Simulation summary

As measured, unstrained MgO (Fm-3m) has a band gap of 7.77 eV. MgO (space group Fm-3m) (+2.25% shear strain between [001] and [110]) was studied in WC, where its theoretical VBM–CBM gap equals 4.55 eV.
As measured, CsI (phase not stated) has a band gap of 6.2 eV (Tl-activated, approximate). Within GW (G0W0@PBE), CsI (space group Fm-3m) is found to have a theoretical VBM–CBM gap of 6.23 eV.
Experiment gives BN (F-43m) a band gap of 6.2 eV (zinc blende, soft x-ray emission spectroscopy). Within PBEsol, cubic BN is found to have a theoretical VBM–CBM gap of 4.28 eV.
In experiments on unstrained InP (zinc blende, F-43m), the band gap is 1.34 eV (300 K). zinc-blende InP (space group F-43m) (-0.75% uniaxial strain along [001]) was studied in PBE, where its theoretical VBM–CBM gap equals 0.64 eV.
Within WC, CdSnSe2 (space group P-4m2) (fixed CdZnSe2 cell) is found to have a theoretical VBM–CBM gap of 0.00 eV.
Within HSE06@PBE, Ba2PCl (space group R-3m) is found to have a theoretical VBM–CBM gap of 1.82 eV.
Y4BiAs3 (space group Pm-3m) was studied in LAK, where its theoretical VBM–CBM gap equals 0.00 eV.
Within PBEsol, Al2Ti (space group Immm) is found to have a theoretical VBM–CBM gap of 0.00 eV.
WMoN (space group I-4m2) was studied in PBEsol, where its theoretical VBM–CBM gap equals 0.00 eV.
In experiments on SrCl2 (Fm-3m), the band gap is 7.5 eV (Cl K and L2). fluorite-type SrCl2 (space group Fm-3m) was studied in GW (G0W0@LDA), where its theoretical VBM–CBM gap equals 7.69 eV.
When unstrained SnS2 (hexagonal, P-3m1) is measured, the band gap is 2.3 eV. berndtite (SnS2) (space group P-3m1) ((0001)-plane biaxial strain: -2%) was studied in GW (G0W0@PBEsol), where its theoretical VBM–CBM gap equals 2.07 eV.
Within rev-vdW-DF2, TiSb2 (space group I4/mcm) is found to have a theoretical VBM–CBM gap of 0.00 eV.
SrMgO2 (space group P4/mmm) was studied in LDA, where its theoretical VBM–CBM gap equals 1.81 eV.
Experiment gives BPS4 (alloy, Ibam) a band gap of 3.3 eV (UV-vis-NIR spectroscopy). Within PBE0@PBE, BPS4 (space group I-4) is found to have a theoretical VBM–CBM gap of 3.98 eV.
As measured, unstrained ZnSe (F-43m) has a band gap of 2.58 eV (298 K, direct). zinc-blende ZnSe (space group F-43m) ((111)-plane biaxial strain: -1%) was studied in LDA, where its theoretical VBM–CBM gap equals 1.13 eV.
When BaS (Fm-3m) is measured, the band gap is 3.8 eV (rock salt, indirect). rock-salt BaS (space group Fm-3m) was studied in PBE+D3(BJ), where its theoretical VBM–CBM gap equals 2.17 eV.